Computed values

According to EAM (force field), MgAl [R-3m] (under uniaxial strain of +1.5% in the [1-100] direction) has an atomic volume of 19 Å³/atom.
At the PBE+D3(BJ) level, ZrPtSe$_{4}$ [P2/c] (+1% (100) biaxial strain, out-of-plane dimension fixed) (remark: without LO-TO splitting) shows a highest Γ-point phonon frequency of 254 1/cm.
At the GGA-PBEsol level, cubic ZrN shows a unit-cell edge length a of 4.554 angstrom, a volumetric mass density of 7.399 g/cm3 and an avg. NN distance r$_{NN}$ of 2.277 angstrom. Experimentally, it has a = 4.567 Å (NaCl type) and a density of 7.3 g/cm³ (B1, X-ray).
According to GGA-PBE, ordered Cd$_{0.2}$Zn$_{0.8}$S [I-4m2] has a formation enthalpy of -0.8 eV/atom.
According to optB88-vdW, ordered Hf$_{0.5}$Zr$_{0.5}$Se$_{2}$ [P-3m1] (under +3.6% shear between [1-100] and [11-20]) (remark: without LO-TO splitting) has a highest Γ-point phonon frequency of 254 1/cm.
At the WC level, Pd4InBi [P-6m2] (at 8 GPa) shows a computed E$_{g}$ of 0.0 eV.
According to GGA-PBE, α-MnTe [P63/mmc] (remark: not the ground state) has a volumetric mass density of 6.608 g/cm3, an avg. NN distance r$_{NN}$ of 2.856 angstrom, a unit-cell edge length a of 4.229 angstrom, a c-axis lattice parameter of 5.924 angstrom and a Mn-site bond length averaged over the 8 nearest neighbours of 2.882 angstrom. Measurements on MnTe (P63/mmc) find a density of 6 g/cm³ (hexagonal, 298 K) and a = 4.14, c = 6.7 Å (NiAs type).
According to MACE-MPA-0 (machine-learned potential), Y$_{3}$TiO$_{6}$ [P-62m] has a polycrystalline shear modulus in the Voigt-Reuss-Hill approximation of 24.58 GPa, a Hill Young's modulus E$_{H}$ of 67.37 GPa, an elastic stiffness coefficient c$_{11}$ of 107.5 GPa, an elastic stiffness coefficient c$_{12}$ of 71.22 GPa, an elastic stiffness coefficient c$_{13}$ of 65.35 GPa and an elastic stiffness coefficient c$_{33}$ of 175.6 GPa.
At the LDA level, Heusler Co$_{2}$MnSi [Fm-3m] shows a Debye temperature Θ$_{D}$ from the average sound velocity of 593.4 K. Experiment gives Co2MnSi (Fm-3m) a Debye temperature of 520 K (calorimetric, low-temperature specific heat).
At the GGA-PBE level, Zn4S3Se [P3m1] shows a computed direct gap E$_{g}$,dir of 1.472 eV.
At the revPBE level, PtRuNi$_{2}$Si$_{4}$ [Pm] shows a formation enthalpy of -0.5 eV/atom.
At the HSE06@PBE level, InBr [Cmcm] (+2% uniaxial strain along [100]) shows a computed E$_{g}$ of 1.4 eV. Measurements on unstrained InBr (Cmcm) find a band gap of 2.13 eV (single crystal, 2 K, wavelength-modulated absorption).
According to MS2, BaRh$_{2}$P$_{2}$ [I4/mmm] has an atomic volume of 20 Å³/atom.
At the GGA-PBE level, CaCo$_{4}$O$_{8}$ [R-3m] shows a highest spin moment of any atom of 0.431 μB.
According to GGA-PBEsol, Ta3VC4 [Pm-3m] (on the lattice of Hf3VC4) has a D(E) averaged from about 0.2 eV below to about 0.2 eV above E$_{F}$ of 0.482 states/eV per atom, a spin polarization near the Fermi level of 9.05 %, a polycrystalline shear modulus in the Voigt-Reuss-Hill approximation of 185.5 GPa, a Hill Young's modulus E$_{H}$ of 437.0 GPa, an elastic stiffness coefficient c$_{12}$ of 79.67 GPa and an elastic stiffness coefficient c$_{44}$ of 165.8 GPa.
According to GGA-PBE, Pd2NCl [P42] has a unit-cell edge length a of 7.235 angstrom, a c-axis lattice parameter of 6.068 angstrom, a volumetric mass density of 5.486 g/cm3 and an avg. NN distance r$_{NN}$ of 1.991 angstrom.
At the PBEsol+U level, rhombohedral BiFeO$_{3}$ (pressurized to 10 GPa) shows a magnetic moment per atom of 0.0 μB per atom. Experiment gives BiFeO3 (perovskite) a saturation moment per atom of 0.01 μB (in a saturating field, 5 K, weak ferromagnetism of canted antiferromagnet, epitaxial film, SQUID magnetometry).
According to LDA, CaBe$_{2}$As$_{2}$ [P-3m1] has a bulk modulus B of 80 GPa.
At the GGA-PBEsol level, MgZn3S4 [Pm] (-1.2% uniaxial strain along [010]) shows an atomic volume of 20 Å³/atom.
At the PET-OMat-S (machine-learned potential) level, CuCo7 [Cmm2] shows a bulk modulus B of 176 GPa.
At the GGA-PBE level, Heusler MnNi$_{2}$Ge (pressurized to 5 GPa) shows a D(E) averaged from about 0.2 eV below to about 0.2 eV above E$_{F}$ of 0.665 states/eV per atom, a Fermi-surface average of v$_{F}$ of 4.046 10⁵ m/s, a spin polarization near the Fermi level of -24.79 % and a highest spin moment of any atom of 3.377 μB.
At the RPBE level, Ba$_{3}$IrMn$_{2}$O$_{9}$ [R3m] (under biaxial strain of -1.5% in the (0001) plane) shows a highest spin moment of any atom of 2.528 μB.
At the GGA-PBE level, Ca2LaRuO6 [R-3] shows an atomic volume of 14 Å³/atom.
According to r²SCAN, TaVN2 [P3m1] has an atomic volume of 11 Å³/atom.
At the GGA-PBE level, Ti$_{4}$Mo$_{2}$CN [P-3m1] (pressurized to 4 GPa) shows a computed E$_{g}$ of 0.0 eV.
According to GGA-PBE, a two-dimensional crystal of SnPtS$_{2}$Se$_{2}$ has a computed E$_{g}$ of 0.8 eV.
According to LDA, a two-dimensional crystal of WSTe (remark: doubtful) has an electron affinity χ of 3.1 eV.
At the GGA-PBE level, RuCoAl2 [I4/mmm] (+2% uniaxial strain along [100]) (remark: doubtful) shows a D(E) averaged from about 0.2 eV below to about 0.2 eV above E$_{F}$ of 0.499 states/eV per atom.
At the LDA level, Zr$_{3}$SiO$_{8}$ [Pmm2] shows a computed direct gap E$_{g}$,dir of 3.022 eV.
According to GFN1-xTB (tight binding), graphite (C) [P6$_{3}$/mmc] (under biaxial strain of +0.5% in the (0001) plane) has a lowest optical phonon frequency at Γ (imaginary shown as negative) of 22.08 1/cm.
At the revTPSS level, Pr$_{2}$CuO$_{4}$ [I4/mmm] shows a magnetic moment per atom of 0.5 μB per atom.
According to rev-vdW-DF2, a sheet of GeSc2SeTe3 (remark: doubtful) has a work function Φ of 5.0 eV.